Benchmark for Er2FeSi2 (C2/m)

Volume: lab: 18.53 Å³/atom (diffraction) | calculated: r2SCAN 18.71 Å³/atom